Computed values

We ran DFT-r2SCAN on SnSi3 (P3m1) and found that its V/N is 23.5 Å³/atom.

When Mg3ZnSi2O8 (R-3m) is calculated with PBEsol+D3(BJ), the V/N is 9.3 Å³/atom.

We ran DFT-r2SCAN on In4GaAlSb6 (P3m1) and found that its V/N is 33.2 Å³/atom.

We ran PET-OMat-S (machine-learned potential) on CrFeO3 (R32) and found that its V/N is 10.4 Å³/atom.

Experiment gives NbSb2 (C2/m) a volume of 22.25 Å³/atom (130 K, diffraction). When NbSb2 (niobium diantimonide) (C2/m) is calculated with DFT-PBEsol, the V/N is 22.2 Å³/atom.

When HfZr3O8 (Pmm2) (+2% biaxial strain parallel to (010)) is calculated with PET-OMat-S (machine-learned potential), the V/N is 11.8 Å³/atom.

When PbGeSi14 (P-4m2) is calculated with PET-OMat-S (machine-learned potential), the V/N is 21.6 Å³/atom.

Experimentally, Ba2CaOsO6 (Fm-3m) has a volume of 14.60 Å³/atom (diffraction). We ran DFT-PBEsol on Ba2CaOsO6 (Fm-3m) (remark: not the ground state) and found that its V/N is 14.4 Å³/atom.

Measurements on InN (P63mc) find a volume of 15.39 Å³/atom (diffraction). We ran PBEsol+D3(BJ) on wurtzite InN (P63mc) and found that its V/N is 15.5 Å³/atom.

When InGa4As5 (Imm2) (+1% biaxial strain parallel to (001)) is calculated with AM05, the V/N is 24.6 Å³/atom.

We ran PET-OMat-S (machine-learned potential) on Mg3CdTe4 (P-43m) and found that its V/N is 35.0 Å³/atom.

We ran DFT-PBE on PtNiGeSi (P21/m) (-0.75% biaxial strain parallel to (100)) and found that its V/N is 14.5 Å³/atom.

When Sc2InGaO6 (P-6m2) is calculated with SevenNet-l3i5 (machine-learned potential), the V/N is 12.4 Å³/atom.

We ran DFT-PBE on Li4CaCdSi2 (R-3m) and found that its V/N is 17.3 Å³/atom.

When RuCo4Ni2 (Cm) (-1.6% biaxial strain parallel to (010)) is calculated with DFT-PBEsol, the V/N is 10.6 Å³/atom.

When MnRhNiSn (F-43m) (under 5 GPa) is calculated with SevenNet-0 (machine-learned potential), the V/N is 14.4 Å³/atom.